* SnHgTl$_{2}$Te$_{4}$ (I$\bar{4}$2m): r2SCAN mean atomic volume 33.9 A^3/atom; vs experimental value: volume = 31.54 Å³/atom (175 K, diffraction)
* CaFeO<sub>3</sub> (Pnma, no. 62): r2SCAN (remark: the magnetic order is undecided) magnetic moment 0.00 μB/atom
* Tl<sub>2</sub>Hf<sub>2</sub>O<sub>5</sub> (C2/m, no. 12): HSE06 mean atomic volume 19.6 A^3/atom
* Zn3SiAs2Te2 (P-4m2): r2SCAN+rVV10 magnetic moment 0.00 μB/atom
* MgCo<sub>2</sub>Sn (Fm-3m, no. 225): PBE magnetic moment 0.00 μB/atom
* NaAlP8 (C2): r2SCAN+rVV10 magnetic moment 0.00 μB/atom
* TlBiKrO2 (Cmcm): r2SCAN+rVV10 ΔE<sub>f</sub> -0.85 eV atom⁻¹
* Nd3CNCl2 (Cm): r2SCAN+rVV10 (remark: 4f levels left out) calculated band gap 0.67 eV